Calculations on WZrO2 (P-6) (at 8 GPa) with revTPSS yield a N(E) within ~0.4 eV of EF of 0.540 states/eV per atom.
Calculations on Ni2CoTeO6 (R3) with DFT-PBE (remark: doubtful) yield a shortest Te nearest-neighbour distance of 2.011 Å.
Calculations on ZrHfSr2O6 (Pmna) with DFT-PBE yield a ΔHf of -3.30 eV/atom.
With DFT (r2SCAN), we obtain for WFe2Sr5O10 (I4/mmm) a largest atomic spin magnetic moment of 3.850 Bohr magnetons.
Calculations on BN (F-43m) with PET-OMat-S+D3(BJ) (machine-learned potential) yield a bulk modulus B of 378 GPa. As measured, it has a bulk modulus of 400 GPa (zinc blende, 300 K, adiabatic, derived from elastic constants).
Calculations on Ta4HfC5 (Immm) (uniaxially strained by -0.5% along [001]) with DFT-PBE yield a theoretical band-gap energy of 0.00 eV.
Calculations on TlKI2 (P-3m1) with DFT (r2SCAN) (remark: without LO-TO splitting) yield a highest Γ-point phonon frequency of 115 cm⁻¹.
Calculations on TaSi4C5 (R3m) with GFN1-xTB (tight binding) yield a N(E) within ~0.2 eV of EF of 0.321 states/eV per atom.
Calculations on HfCoF6 (Fm-3m) with DFT-PBEsol (remark: doubtful: the run may have ended in a false, metastable or unconverged electronic or spin state) yield a theoretical band-gap energy of 0.00 eV.
With PBE+D3(BJ), we obtain for W2Se3Te (P3m1) a hole effective mass (harmonic mean over directions) of 0.950 m_0.
With DFT-PBEsol, we obtain for NiCu9 (P-6m2) (-1% uniaxial strain along [11-20]) a N(E) within ~0.2 eV of EF of 0.402 states/eV per atom, a largest atomic spin magnetic moment of 0.048 Bohr magnetons and a σ_uniaxial (tensile > 0) of -2.339 GPa.
Calculations on Cd2AsCl (R-3m) with DFT-PBE yield a V/N of 24.6 A^3/atom.
With DFT-PBE, we obtain for Ta2ScLaS8 (Cm) a V/N of 24.6 A^3/atom.
With DFT (LDA), we obtain for Ta2LuScO8 (Imm2) (remark: doubtful: it includes the strain energy of another functional's geometry) a ΔHf of -3.50 eV/atom.
Calculations on WP (P-6m2) with DFT-PBEsol yield a N(EF) of 0.370 states/eV per atom and a mean Fermi speed of 6.995 10⁵ m/s.
Calculations on quartz (SiO2) (P3_221) ((0001)-plane biaxial strain: -2.4%) with Vashishta (force field) yield a strain-induced change in total energy of 3.507 meV atom⁻¹ and an average in-plane stress (tensile positive) of -1.924 GPa.
Calculations on Co2GeSi (P21) (-1.2% uniaxial strain along [001]) with DFT-PBEsol yield a lowest optical phonon frequency at Γ (imaginary shown as negative) of 122.1 cm⁻¹.
With DFT-PBEsol, we obtain for NaCl-type KH a V/N of 22.0 A^3/atom. Experimentally, it has a volume of 23.15 Å³/atom (diffraction).
Calculations on Ga6AsSb5 (Cm) (-0.5% biaxial strain in the (001) plane) with PET-MAD-S 1.6 (machine-learned potential) yield a V/N of 27.6 A^3/atom.
Calculations on AuCs2SbCl6 (P4/mmm) with DFT (r2SCAN) yield a V/N of 31.5 A^3/atom.
With DFT (r2SCAN), we obtain for TaGaBa2O6 (P4/mmm) ((100)-plane biaxial strain: +1.2%) a strain-induced change in total energy of 3.499 meV atom⁻¹ and an average in-plane stress (tensile positive) of 3.431 GPa.
With DFT-PBE, we obtain for an atomically thin sheet of Ge2SSe (under an in-plane biaxial strain of +2%) a hole effective mass (harmonic mean over directions) of 0.254 m_0.
With DFT-PBEsol, we obtain for HgS (P3121) (at 2 GPa) a dilatation ΔV/V of -2.823 %.
With DFT-PBE, we obtain for ZnMgO2 (P3m1) (uniaxially strained by +2% along [0001]) an electron effective mass of 0.26 m_0.
With DFT-PBE, we obtain for In2GaP3 (P3m1) a lattice constant a of 4.108 Å, a cell parameter along the c axis of 10.09 Å, a density ρ of 4.417 g/cm^3 and a mean nearest-neighbor separation of 2.479 Å.
Calculations on Mg4Al6O12S (I-43m) (on the lattice of Cd4Al6O12S) with SevenNet-l3i5+D3(BJ) (machine-learned potential) yield a bulk modulus B of 69 GPa.
Calculations on AlNaCs2Cl6 (Fm-3m) with vdW-DF2 yield a theoretical minimum vertical band gap of 3.615 eV.
Calculations on FePb2SbO6 (P4/mmm) (at 4 GPa) with DFT-PBE yield a magnetization M of 0.47 μB per atom.
Calculations on bronze-phase TiO2 with GFN1-xTB (tight binding) (remark: doubtful) yield an electron effective mass of 2.45 m_0. As measured, TiO2 (anatase, I41/amd) has an electron mass of 1 m_e (approximate).
Calculations on AlLu2N3 (P-3m1) (at 3 GPa) with DFT-PBE yield a lattice constant a of 3.226 Å, a cell parameter along the c axis of 7.804 Å, a density ρ of 9.892 g/cm^3, a mean nearest-neighbor separation of 2.248 Å and an average Lu-site bond length (6 nearest neighbors) of 2.327 Å.
With DFT-PBEsol, we obtain for W3Mo2Si10 (C2/m) (+2% uniaxial strain along [010]) a N(E) within ~0.4 eV of EF of 0.127 states/eV per atom, a strain-induced change in total energy of 6.180 meV atom⁻¹ and a σ_uniaxial (tensile > 0) of 7.398 GPa.
Calculations on AlLuO3 (P6_3/mmc) ((10-10)-plane biaxial strain: -1%) with HSE06@PBE yield a theoretical band-gap energy of 5.52 eV.